Calculated properties

formula; symmetry; case; measured; method; lowest photon energy hν with α ≥ 10 μm⁻¹ [eV]; reflectance at 589 nm [%]; RI at 589 nm; extinction coefficient k at 589 nm; RI at 193 nm; extinction coefficient k at 193 nm
rhombohedral S; R-3, rhombohedral; biaxially strained by -0.75% in the (11-20) plane; unstrained S (orthorhombic, Fddd): refractive index = 2.04 (at 589 nm); DD-r²SCANH; 4.869; 15.58; 2.304; 0.000; 2.533; 1.471
orthorhombic Sr3ZnO4; Amm2, orthorhombic; -; -; HSE06; 4.433; 7.877; 1.780; 0.000; 2.085; 0.322
trigonal Cd3Zn3Se5Te; P3m1, trigonal; -; -; r2SCAN; 2.990; 22.38; 2.776; 0.218; 2.207; 1.773
ilmenite-type ZnSnO3; -; -; -; r2SCAN; 3.789; 12.75; 2.111; 0.001; 2.141; 0.692
Ba2OTe; P4/nmm; -3% biaxial strain in the (001) plane; -; SCAN0; 4.420; 13.88; 2.187; 0.000; 2.634; 1.239
orthorhombic ScAl4N5; Immm, orthorhombic; biaxially strained by -1.2% in the (001) plane; Al0.8Sc0.2N (wurtzite, P63mc): refractive index = 2.124 (film, at 1550 nm, in the basal plane, prism coupling); r2SCAN; 4.450; 17.73; 2.454; 0.000; 2.668; 0.717
Sb2S3; P21/m; -; Sb2S3 (amorphous): refractive index = 3.148 (at 633 nm, ellipsometry); HSE06+D3(BJ); 1.864; 46.87; 5.067; 1.155; 1.364; 2.021
hexagonal CaO; P63mc, hexagonal; -; CaO (cubic, Fm-3m): refractive index = 1.838 (at 589 nm, 298 K); r2SCAN; 5.083; 8.520; 1.824; 0.000; 2.405; 0.931